NiGd (Cmcm, no. 63)
functional: B3LYP
heat of formation: -0.49 eV/atom
experiment: formation enthalpy -60.6 kJ/mol (powder, direct synthesis calorimetry)

corundum (Al2O3)
functional: vdW-DF2
isotropic shear modulus: 138 GPa
Young's modulus (isotropic average): 343 GPa
Poisson's ratio (polycrystalline average): 0.239
elastic modulus C11: 435 GPa
elastic modulus C12: 141 GPa
elastic modulus C13: 94.8 GPa
experiment: shear modulus 162 GPa (isotropic average), Young's modulus 380 GPa (FP fiber), Poisson's ratio 0.26 (hexagonal, ceramic), C11 497 GPa (trigonal, single crystal, 298 K, adiabatic), C12 158 GPa (sapphire, single crystal), C13 116 GPa (corundum, 298 K)

orthopyroxene MnGeO3
functional: B3LYP
computed minimum vertical gap between the valence and conduction bands: 3.05 eV

normal spinel Fe2ZnO4, after r2SCAN+U structural relaxation
functional: HISS
computed energy gap: 3.83 eV
experiment: band gap 1.9 eV (approximate value)

B2 CsI
functional: AM05
TO(Γ) frequency: 46.2 cm^-1
experiment: zone-centre TO phonon 63.7 cm⁻¹ (CsCl structure, 298 K, inelastic neutron scattering)

Ba6Ge25 (P4_132, no. 213)
functional: r²SCAN+D3
longitudinal wave velocity v_l: 3.83 km s⁻¹
transverse sound speed c_T: 2.19 km s⁻¹
Debye temperature: 248 K
experiment: Debye temperature 255 K (clathrate type-IX)

sylvanite AuAgTe4
functional: HSE06+D3
computed energy gap: 0.00 eV
experiment: band gap 0 eV (metallic, no gap)

CsCl-type GaRh
functional: r²SCANh
heat of formation: -0.85 eV/atom
experiment: formation enthalpy -146.4 kJ/mol (powder, high-temperature direct synthesis calorimetry)

cubic double perovskite TaYbBa2O6
functional: DFT-HSE06
heat of formation: -3.21 eV/atom

EuF2 (Fm-3m, no. 225)
functional: optB88-vdW
remark: the same as its TO mode, since it is a metal in this method
LO phonon frequency at Γ: 177 cm^-1
experiment: zone-centre LO phonon 347 cm⁻¹ (fluorite, 298 K)

CuRb2Cl4 (Cmce, no. 64)
functional: revTPSS
B_0: 14 GPa

gamma′-Fe4N (Pm-3m)
functional: r²SCAN-L
net spin moment: 2.07 μB per atom
experiment: saturation moment per atom 1.77 μB (γ′, antiperovskite, 0 K)

Ir2Gd (Fd-3m, no. 227)
functional: r²SCAN+D3
cell volume per atom: 17.8 Å³/atom
experiment: volume 17.93 Å³/atom (diffraction)

Bi2Ca (Cmcm, no. 63)
functional: AM05
heat of formation: -0.57 eV/atom

rhodochrosite (MnCO3)
functional: DFT-HSE06
computed minimum vertical gap between the valence and conduction bands: 5.67 eV

skutterudite Fe4CeP12
functional: DFT-PBEsol
heat of formation: -0.79 eV/atom

CoSb3 (Im-3)
functional: r²SCANh
Debye temperature: 350 K
experiment: Debye temperature 307 K (from the speed of sound)

alpha-Zn3P2 (P4_2/nmc, no. 137)
functional: r²SCAN0
cell volume per atom: 18.4 Å³/atom
experiment: volume 18.59 Å³/atom (diffraction)

YIG (Fe5Y3O12), after r2SCAN+U structural relaxation
functional: r²SCAN+U with independent particles and r²SCAN+U's gap
ε_∞: 4.85
experiment: electronic permittivity 5 (garnet, approximate value)

Bi3TeO9B (P6_3, no. 173)
functional: vdW-DF3-opt2
length of lattice vector a: 8.844 angstrom
unit-cell edge length c: 5.797 angstrom
experiment: a = 8.751, c = 5.898 Å (293 K, diffraction)

Sr2SnSe5 (P21212)
functional: HSE06+D3
computed minimum vertical gap between the valence and conduction bands: 1.80 eV

vacancy-ordered double perovskite Cs2TeBr6 (Fm-3m)
functional: vdW-DF3-opt2
length of lattice vector a: 10.833 angstrom
experiment: a = 10.869 Å (powder, synchrotron X-ray diffraction)

fluorite-type PrH2
functional: vdW-DF2
length of lattice vector a: 5.664 angstrom
experiment: a = 5.491 Å (diffraction)

chalcopyrite ZnGeAs2 (I-42d), on the r2SCAN structure
functional: LC-ωPBE
computed minimum vertical gap between the valence and conduction bands: 5.23 eV
experiment: band gap 1.15 eV (chalcopyrite, 300 K)